Calculated properties

InGa2AlAs4 (space group Pm), Ge substituting for Ga (site 2 of 2), 1 in 8; r²SCAN; lattice parameter a 7.139 angstrom; cell parameter along the b axis 4.096 angstrom; unit cell dimension c 7.074 angstrom; avg. dopant–NN distance (4 neighbors) 2.523 angstrom; relative change in volume per atom 0.992 %
monoclinic TiHf$_{2}$Se$_{4}$Te$_{2}$ (space group No. 12), freestanding sheet, 2 ML; optB86b-vdW; average DOS within approximately ±0.2 eV of the Fermi level 0.271 states/eV per atom
tetragonal NiPd$_{2}$VGe$_{2}$ (space group No. 115); optB88-vdW; total magnetic moment per atom 0.38 μB per atom
LaTi2Rh2 (space group I4/mmm), (100) surface, 8.5 Å film; r²SCAN; avg. NN distance r$_{NN}$ 2.537 angstrom; distance between the top and bottom atomic planes of the slab 6.319 angstrom; minimum distance between any two atoms 2.350 angstrom
tetragonal GaAgPt$_{2}$ (space group No. 123); r²SCAN; average DOS within approximately ±0.4 eV of the Fermi level 0.244 states/eV per atom
tetragonal CuBS$_{2}$ (space group No. 122), cadmium replacing copper, 1 out of 10; optPBE-vdW; calculated largest E$_{g}$ near the Fermi energy 1.748 eV; calculated E$_{gap}$ (HOMO-LUMO) 0.000 eV [experimental value: undoped CuBS2 (I-42d): band gap 3.61 eV (powder, UV-Vis diffuse reflectance)]
mitrofanovite Pt$_{3}$Te$_{4}$ (space group No. 166), yttrium replacing platinum (next to 6 Te), 1 out of 21; v2-sregTM; average DOS within approximately ±0.4 eV of the Fermi level 0.390 states/eV per atom
GaBiTe2 (space group R-3m), (10-10) surface, 6.3 Å film; r²SCAN; surface energy per unit area 0.42 J/m^2
FeSi-type cobalt monosilicide, titanium replacing cobalt, 1 out of 16; PBEsol (remark: doubtful); substitution energy E$_{sub}$ 1.85 eV
orthorhombic Al$_{10}$Ge$_{2}$O$_{19}$ (space group No. 36), nitrogen replacing oxygen (site 15 of 15), 1 out of 38; RS-DDH; calculated largest E$_{g}$ near the Fermi energy 5.256 eV; calculated E$_{gap}$ (HOMO-LUMO) 5.256 eV; total spin moment per cell 1 μ_B; maximum site-projected spin moment 0.644 μ_B
(11-20) rhombohedral AgKF$_{6}$ surface (space group No. 166), film 7.7 angstroms in thickness; PBEsol; ionization potential 9.58 eV
tetragonal Cu$_{2}$Pt$_{3}$W (space group No. 123); r²SCAN; average volume per atom 14.1 Å^3/atom
L12 GaFe$_{3}$ (space group No. 221), vanadium replacing iron, 1 out of 24; PET-OMat-S (machine-learned potential); substitution energy E$_{sub}$ 0.13 eV
rhombohedral Ge$_{3}$Si$_{6}$C (space group No. 160); optPBE-vdW (remark: doubtful: it includes the strain energy of another functional's geometry); ΔH$_{f}$ 0.23 eV per atom
hexagonal NiZr$_{2}$AsP (space group No. 194); PET-OMat-S (machine-learned potential) (remark: without LO-TO splitting); highest-frequency Γ mode without LO–TO splitting 423 cm-1
(10-10) hexagonal Zn$_{6}$TiSc$_{2}$ surface (space group No. 191), film 12.8 angstroms in thickness; PBEsol; work function φ 4.25 eV
orthorhombic BiNiZr (space group No. 63), freestanding sheet, 2 ML; r2SCAN+D3(BJ); average DOS within approximately ±0.2 eV of the Fermi level 0.540 states/eV per atom
MnZnF4 (space group P21/c), (010) surface, 9.6 Å film; r²SCAN (remark: not the ground state); electron affinity 4.12 eV
(10-10) hexagonal Zn$_{3}$Rh$_{2}$IrZr$_{3}$ surface (space group No. 189), film 12.6 angstroms in thickness; r²SCAN; avg. NN distance r$_{NN}$ 2.628 angstrom; distance between the top and bottom atomic planes of the slab 10.66 angstrom; minimum distance between any two atoms 2.578 angstrom
(010) monoclinic Ga$_{2}$Ca$_{3}$Ge$_{4}$ surface (space group No. 12), film 8.2 angstroms in thickness; HSE06; calculated bandgap energy 0.00 eV
(100) tetragonal TaZr$_{2}$Si$_{2}$ surface (space group No. 127), film 10.2 angstroms in thickness; HSE06; average DOS within approximately ±0.2 eV of the Fermi level 0.616 states/eV per atom
Hf4CN (space group Cmmm), (010) surface, 15.1 Å film; LDA (remark: doubtful: it includes the strain energy of another functional's geometry); surface energy per unit area 2.60 J/m^2
ZrPtPdIn (space group F-43m); r²SCAN; lattice parameter a 6.592 angstrom
(001) orthorhombic MoNbSi surface (space group No. 62), film 12.0 angstroms in thickness; vdW-DF-cx; average DOS within approximately ±0.2 eV of the Fermi level 0.833 states/eV per atom
(110) tetragonal ZnAuYLa surface (space group No. 99), film 5.1 angstroms in thickness; HSE06 (remark: doubtful); average DOS within approximately ±0.2 eV of the Fermi level 0.852 states/eV per atom
monoclinic VMg$_{2}$I$_{6}$ (space group No. 12); HSE06+D3(BJ) (remark: doubtful: it includes the strain energy of another functional's geometry); ΔH$_{f}$ -1.48 eV per atom
tetragonal FeNb$_{2}$B$_{2}$ (space group No. 127); HSE12s; average DOS within approximately ±0.4 eV of the Fermi level 0.224 states/eV per atom; spin polarization near the Fermi level -3.09 %; maximum site-projected spin moment 3.321 μ_B
cubic MnCrVGe (space group No. 216), neutral chromium-on-vanadium antisite, 32-atom supercell, elemental reference states; PBEsol (remark: doubtful); formation energy 0.65 eV
(100) orthorhombic copper silver sulfide surface (space group No. 62), film 4.0 angstroms in thickness; BLYP+D3; electron affinity 2.80 eV
In4AsP3S8Se8 (space group C2); r²SCAN; ΔH$_{f}$ -0.40 eV per atom
IrNiSi (space group F-43m), (110) surface, 3.8 Å film; r²SCAN; work function φ 5.21 eV
NbRh (space group P4/mmm); WC; average DOS within approximately ±0.4 eV of the Fermi level 0.882 states/eV per atom